compound; space group; case; theory; remark; result; experiment
zinc-blende SnS; -; -; LDA; -; formation enthalpy -0.16 eV per atom; SnS (Pnma): formation enthalpy = -100 kJ/mol, or -0.518 eV/atom (298 K)
HgNa4As2; R-3m; same cell size and shape as Na4HgP2; PBEsol; -; theoretical Eg^dir 0.921 eV; -
AlScLa2O6; I4/m; under biaxial strain of +2% in the (001) plane; r2SCAN; -; "lattice parameter a 5.634 angstrom; unit cell dimension c 7.788 angstrom; mass per unit volume 5.987 g/cm^3; avg. NN distance rNN 2.043 angstrom; shortest La–X distance (X in the first shell) 2.493 angstrom; maximum distance from La to its first-shell neighbors 2.819 angstrom"; -
TaHfS3Se; P3m1; -; LDA; doubtful: it includes the strain energy of another functional's geometry; formation enthalpy -1.34 eV per atom; -
KO4Cl; F-43m; -; rev-vdW-DF2; -; V/N 17.5 Å3/atom; volume = 17.37 Å³/atom (diffraction)
Ta2LiKO6; Cmmm; -; rSCAN; -; theoretical band-gap energy 2.68 eV; -
hexagonal diamond Si; -; uniaxial strain ∥ [0001]: +1.6%; LDA; -; "directionally averaged hole effective mass (harmonic mean) 0.264 mₑ; E_strain 3.146 meV atom⁻¹; σ (uniaxial, tension positive) 3.185 GPa"; unstrained Si (Fd-3m): hole mass = 0.56 m_e (averaged value)
zinc-blende InP; F-43m; uniaxial strain ∥ [110]: -1%; GFN1-xTB (tight binding); -; softest optical mode frequency at q = 0 (negative if unstable) 333.6 cm⁻¹; -
Al2BiLaO6; P4/nbm; -; PBE; -; V/N 11.1 Å3/atom; -
Ni4PdCoFe2; Pmmm; -; PET-OMat-S (machine-learned potential); -; V/N 11.7 Å3/atom; -
Sn2TiS2Se4; P3m1; -; HSEsol; doubtful: the step to a band edge, which was taken from another method's bands, may not hold here; theoretical band-gap energy 0.48 eV; -
rock-salt GeS; Fm-3m; -; r2SCAN+rVV10; -; formation enthalpy -0.23 eV per atom; GeS (Pnma): formation enthalpy = -69 kJ/mol, or -0.358 eV/atom (298 K)
AlBN2; P3m1; uniaxial strain ∥ [11-20]: -3%; HSEsol; -; theoretical band-gap energy 5.12 eV; -
Ti2ZrHfO8; Cm; uniaxial strain ∥ [010]: -1%; r2SCAN; -; V/N 13.2 Å3/atom; -
GaC2N; P222_1; -; PBEsol; -; "mass per unit volume 5.449 g/cm^3; avg. NN distance rNN 1.680 angstrom; lattice parameter a 3.824 angstrom; b-axis lattice constant 4.414 angstrom; unit cell dimension c 3.891 angstrom; average distance from the Ga site to its 4 nearest neighbors 1.932 angstrom"; -
TiPt6Si2; P-6; under biaxial strain of -1% in the (0001) plane; PET-OMat-S (machine-learned potential); -; V/N 15.1 Å3/atom; -
Sn4NbSc; F222; under biaxial strain of +3% in the (010) plane; revPBE; -; V/N 24.1 Å3/atom; -
GaGdGe; P-6m2; -; PBE; -; V/N 21.4 Å3/atom; -
CuAgSe; P4/nmm; -; PBEsol; -; formation enthalpy -0.05 eV per atom; -
Hf3S4Se2; P-3m1; strained +2.25% in shear between [0001] and [1-100]; LDA; doubtful: the gap is so narrow that the bands may be crossed or inverted; theoretical Eg^dir 0.911 eV; -
Al2CuNi; P4/mmm; -; EAM (force field); doubtful: it relaxed to a cell whose proportions differ from the given one's by over 8%; V/N 14.3 Å3/atom; -
Hf2V; P-6m2; -; SevenNet-0 (machine-learned potential); -; "second-order elastic constant C44 15.77 GPa; Voigt-Reuss-Hill Poisson ratio ν_VRH 0.409; longitudinal wave speed cL in a polycrystal 3.393 km s⁻¹; transverse acoustic velocity vT in polycrystalline form 1.332 km s⁻¹; ΘD (elastic) 166.9 K"; -
Co2PtRh; Cmmm; -; PET-OMat-S (machine-learned potential); -; formation enthalpy -0.01 eV per atom; -
MoZrN2; P-3m1; at 7.5 gigapascals; revTPSS; -; electronic density of states near the Fermi level (within about 0.2 eV) 0.293 states/eV per atom; -
CaF2-type CoSi2; -; uniaxial strain ∥ [111]: +2%; SevenNet-0 (machine-learned potential); -; "E_strain 0.809 meV atom⁻¹; σ (uniaxial, tension positive) 1.065 GPa"; -
BaSrH4; P4/mmm; -; PBE; -; softest optical mode frequency at q = 0 (negative if unstable) 90.88 cm⁻¹; -
GeSiO4; Cmmm; under biaxial strain of +2% in the (001) plane; PBEsol; without LO-TO splitting; highest phonon wavenumber at q = 0 (without LO–TO splitting) 835 cm⁻¹; -
WNbSi4; C2/m; under biaxial strain of -1% in the (001) plane; AM05; -; theoretical band-gap energy 0.00 eV; -
Sn4PbSe5; I4/mmm; under biaxial strain of -0.8% in the (001) plane; PBEsol; -; "lattice parameter a 4.192 angstrom; unit cell dimension c 29.94 angstrom; mass per unit volume 6.796 g/cm^3; avg. NN distance rNN 2.960 angstrom; shortest Sn–X distance (X in the first shell) 2.952 angstrom; maximum distance from Sn to its first-shell neighbors 3.008 angstrom"; -
4H-ZnS; P6_3mc; -; PBE+D3(BJ); doubtful: it includes the strain energy of another functional's geometry; energy relative to the R3m phase 0.68 meV atom⁻¹; -
ZrPbO3; P4mm; -; rev-vdW-DF2; -; directionally averaged hole effective mass (harmonic mean) 0.588 mₑ; -
Re2S3Te; Imm2; -; LDA; -; V/N 18.3 Å3/atom; -